Fe<sub>13</sub>Pt<sub>3</sub> [Amm2]
functional: r²SCAN+DMFT at 600 K with a fixed double counting, paramagnetic
paramagnetic DMFT band gap: 0.0 eV
maximum root-mean-square z component of the instantaneous local moment in DMFT: 2.60 μB
maximum persistent local moment μ<sub>loc</sub> (one Cartesian component, paramagnetic DMFT): 2.26 μB

Mn<sub>2</sub>CoGa [Imm2]
functional: r²SCAN+DMFT at 600 K with a fixed double counting, paramagnetic
paramagnetic DMFT band gap: 0.0 eV
maximum root-mean-square z component of the instantaneous local moment in DMFT: 3.37 μB
maximum persistent local moment μ<sub>loc</sub> (one Cartesian component, paramagnetic DMFT): 3.09 μB
expt.: Mn2CoGa (F-43m): band gap = 0 eV (metallic, no gap)

Ni<sub>4</sub>Pd<sub>5</sub>Cu [P4/m], u: 4.0, double counting: fixed, bands: pbesol, kelvin: 600
functional: PBEsol+DMFT at 600 K with U = 4 eV and a fixed double counting, paramagnetic
paramagnetic DMFT band gap: 0.0 eV
DMFT mass enhancement: 1.51
Sommerfeld constant per formula unit calculated within DMFT: 99.5 mJ/(mol K²)
maximum persistent local moment μ<sub>loc</sub> (one Cartesian component, paramagnetic DMFT): 0.43 μB
maximum root-mean-square z component of the instantaneous local moment in DMFT: 1.09 μB

Nb2Mn2Al [C2/m], double counting: fixed, bands: pbesol, kelvin: 600
functional: PBEsol+DMFT at 600 K with a fixed double counting, paramagnetic
paramagnetic DMFT band gap: 0.0 eV
DMFT mass enhancement: 2.66
Sommerfeld constant per formula unit calculated within DMFT: 41.2 mJ/(mol K²)
maximum persistent local moment μ<sub>loc</sub> (one Cartesian component, paramagnetic DMFT): 1.71 μB
maximum root-mean-square z component of the instantaneous local moment in DMFT: 2.60 μB

Ni3Pd5Te [Amm2], u: 7.0, double counting: fixed, bands: r2scan, kelvin: 600
functional: r²SCAN+DMFT at 600 K with U = 7 eV and a fixed double counting, paramagnetic
paramagnetic DMFT band gap: 0.0 eV
maximum persistent local moment μ<sub>loc</sub> (one Cartesian component, paramagnetic DMFT): 0.58 μB
maximum root-mean-square z component of the instantaneous local moment in DMFT: 1.04 μB

SmCo₄B₄ (samarium cobalt boride) [No. 86]
functional: r²SCAN+DMFT at 600 K with a fixed double counting, paramagnetic
remark: 4f levels left out; 4f moments left out
paramagnetic DMFT band gap: 0.0 eV
DMFT mass enhancement: 1.27
Sommerfeld constant per formula unit calculated within DMFT: 11.2 mJ/(mol K²)
instantaneous on-site magnetic moment m<sub>inst</sub> (DMFT): 1.4 μB
long-time local moment from DMFT: 0.10 μB

SmCr<sub>2</sub>Si<sub>2</sub> [I4/mmm], double counting: fixed, bands: r2scan, kelvin: 600
functional: r²SCAN+DMFT at 600 K with a fixed double counting, paramagnetic
remark: 4f levels left out; 4f moments left out
paramagnetic DMFT band gap: 0.0 eV
instantaneous on-site magnetic moment m<sub>inst</sub> (DMFT): 2.68 μB

HfMoCo<sub>4</sub>Al<sub>2</sub> [P4/mmm], double counting: fixed, bands: pbesol, kelvin: 600
functional: PBEsol+DMFT at 600 K with a fixed double counting, paramagnetic
paramagnetic DMFT band gap: 0.0 eV
DMFT mass enhancement: 2.02
Sommerfeld constant per formula unit calculated within DMFT: 60.0 mJ/(mol K²)
maximum persistent local moment μ<sub>loc</sub> (one Cartesian component, paramagnetic DMFT): 0.55 μB
maximum root-mean-square z component of the instantaneous local moment in DMFT: 1.74 μB